First-principles data

At the SevenNet-l3i5 (machine-learned potential) level, α-SnCN₂H₅I₃ [Amm2] (uniaxially strained by +1.5% along [010]) shows a cell volume per atom of 22.0 A^3/atom. Experimentally, unstrained SnCN2H5I3 (Amm2) has a volume of 21.13 Å³/atom (340 K, diffraction).

At the GGA-PBEsol level, Ti4CN3 [Pmmm] shows an a-axis lattice constant of 2.989 Å, a b of 4.218 Å, a lattice parameter c of 5.987 Å, a D_calc of 5.401 g/cm^3, a ⟨dNN⟩ of 2.106 Å and a shortest center-to-vertex distance in the Ti coordination polyhedron of 2.104 Å.

According to GGA-PBE, Ag₅CuIn₂ [Pmm2] (uniaxially strained by +1% along [010]) has an average DOS within approximately ±0.2 eV of the Fermi level of 0.341 states/eV per atom, an E_strained − E_unstrained of 0.517 meV/atom and a uniaxial normal stress (compression negative) of 0.601 GPa.

At the LDA level, CaHg₂As₂ [I4/mmm] shows an average DOS within approximately ±0.2 eV of the Fermi level of 0.403 states/eV per atom.

At the GGA-PBE level, SnSi₂O₆ [C2] shows a cell volume per atom of 14.9 A^3/atom.

At the PET-OMat-S (machine-learned potential) level, HfWN2 [P-6m2] shows a bulk modulus B of 307 GPa.

According to GGA-PBEsol, ordered In₀.₅Al₁.₅O₃ [R3] (+1.5% (101̄0) biaxial strain, out-of-plane dimension fixed) has an E_strained − E_unstrained of 6.206 meV/atom and an average in-plane stress (σxx + σyy)/2 (tensile > 0) of 7.005 GPa.

According to LDA, CrBr₃ [R3̄] (uniaxially strained by -1.5% along [11̄00]) has a largest on-site spin moment of 2.744 Bohr magnetons. In the lab, unstrained CrBr3 (rhombohedral layered, R-3) shows an ordered moment of 2.74 μB (for Cr, 6 K, neutron powder diffraction).